With vdW-DF-cx, we obtain for ZrSi2 (Cmcm) an aggregate shear modulus of 101 GPa, a Young's modulus (isotropic average) of 241 GPa, an isotropic Poisson's ratio of 0.198, an elastic stiffness coefficient c11 of 246 GPa, an elastic stiffness coefficient c12 of 81.0 GPa and an elastic stiffness coefficient c13 of 94.4 GPa. Experimentally, it has a Young's modulus of 234.8 GPa (ceramic, 293 K, hot pressed, grain size 20-30 um) and a Poisson's ratio of 0.22.
Calculations on rock-salt magnesium monosulfide with DFT (PBEsol) yield an enthalpy of formation of -1.48 eV atom⁻¹. Experiment gives it a formation enthalpy of -346 kJ/mol (rock salt).
Calculations on senarmontite (antimony sesquioxide) with rVV10 yield a lattice parameter a of 11.224 Å. In the lab, it shows a = 11.152 Å (senarmontite, cubic, 299 K).
Calculations on calcium dihydroxide (Ca(OH)₂) (P3̄m1, no. 164) with r2SCAN+D3, Reuss's bound, as under hydrostatic pressure yield a K_0 of 39 GPa. In experiments on it, the bulk modulus is 37.8 GPa (powder, static compression).
Calculations on FeB-type MnB (Pnma) with BEEF-vdW yield a magnetic moment per atom of 0.97 μ_B/atom. As measured, it has a saturation moment per atom of 0.96 μB (0 K).
With DFT (PBEsol), we obtain for powellite (calcium molybdenum oxide) a volume per atom of 12.8 Å^3/atom. When CaMoO4 (I41/a) is measured, the volume is 12.98 Å³/atom (diffraction).
With RPBE, we obtain for calcium magnesium silicide (CaMgSi) (Pnma, no. 62) an enthalpy of formation of -0.42 eV atom⁻¹.
With r2SCAN0, we obtain for antifluorite Li2Te (Fm-3m) a volume per atom of 22.8 Å^3/atom. As measured, it has a volume of 22.93 Å³/atom (diffraction).
With r2SCAN meta-GGA, we obtain for half-Heusler HfPdSn a lattice parameter a of 6.325 Å. In experiments on HfPdSn (F-43m), a = 6.299 Å (diffraction).
Calculations on h-lutetium manganite (P6₃cm, no. 185) with r2SCAN+U, Reuss's bound at 300 K yield a K_0 of 166 GPa.
With DFT-LDA, we obtain for spinel CuRh2S4 (Fd-3m) a magnetic moment per atom of 0.00 μ_B/atom.
Calculations on NiWO4 (P2/c) with PBE0 yield a calculated VBM–CBM gap of 4.85 eV. When it is measured, the band gap is 3.0 eV (monoclinic wolframite, powder, 300 K, optical absorption).
Calculations on magnesium monoxide (MgO) with PET-MAD (a learned potential that was trained on r2SCAN), at its own relaxed structure and not DFT's yield an enthalpy of formation of -2.98 eV atom⁻¹. Experiment gives MgO (Fm-3m) a formation enthalpy of -601.6 kJ/mol (298 K, microcrystal).
With r2SCAN meta-GGA, we obtain for RbCuZrSe₃ (Cmcm, no. 63) a cohesive energy of 4.32 eV atom⁻¹.
With vdW-DF2, we obtain for olivine Tm₂ZnS₄ a lattice parameter a of 13.628 Å, a unit cell dimension b of 7.922 Å and a unit-cell parameter c of 6.431 Å. As measured, it has a = 13.308, b = 7.769, c = 6.285 Å (diffraction, on the paper's own axes).
Calculations on monazite-type strontium selenate (based on the r2SCAN crystal structure) with DD-RSH-CAM with spin-orbit coupling yield a calculated direct gap E_g^dir of 8.68 eV.
Calculations on dineodymium tritelluride (Nd₂Te₃) (Pnma, no. 62) with DFT (PBEsol) yield a lattice parameter a of 12.208 Å and a unit-cell parameter c of 11.741 Å. In the lab, it shows a = 12.186, b = 4.387, c = 11.869 Å (153 K, diffraction, on the paper's own axes).
With BEEF-vdW, we obtain for rock-salt lithium iodide an elastic stiffness coefficient c33 of 32.9 GPa, an elastic stiffness coefficient c44 of 15.3 GPa and an elastic stiffness coefficient c66 of 15.3 GPa. When it is measured, the C44 is 14 GPa (rocksalt, 298 K, room-temperature data).
Calculations on 1T-CrTe2 (P-3m1) with B3LYP yield a lattice parameter a of 3.981 Å and a unit-cell parameter c of 6.437 Å. As measured, CrTe2 (P-3m1) has a = 3.79, c = 6.1 Å (1T, quoted from earlier experiment).
Calculations on weissbergite (thallium antimony disulfide) (structure relaxed with r2SCAN+rVV10) with G0W0@r2SCAN yield a calculated VBM–CBM gap of 2.15 eV. In the lab, it shows a band gap of 1.67 eV (direct).
Calculations on L12 LaPd₃ with vdW-DF-cx yield a lattice parameter a of 4.161 Å. As measured, it has a = 4.233 Å (ordered Cu3Au type).
Calculations on spinel zinc cobaltite with HSE06 hybrid DFT yield a highest zone-centre mode frequency (LO/TO splitting included) of 749 cm^-1.
Calculations on KSi2P3 (C2/c) (on the r2SCAN structure) with HSE06 with spin-orbit coupling yield a calculated direct gap E_g^dir of 1.76 eV.
Calculations on olivine lithium iron(II) phosphate with DFT (PBEsol) yield a low-frequency dielectric constant of 10.2.